DFT results

V5Al (Cmmm, no. 65) by HSEsol -> volume 13 Å³/atom
Pt by DFT-PBEsol -> volume 15 Å³/atom; vs measured: volume 15.08 Å³/atom (diffraction)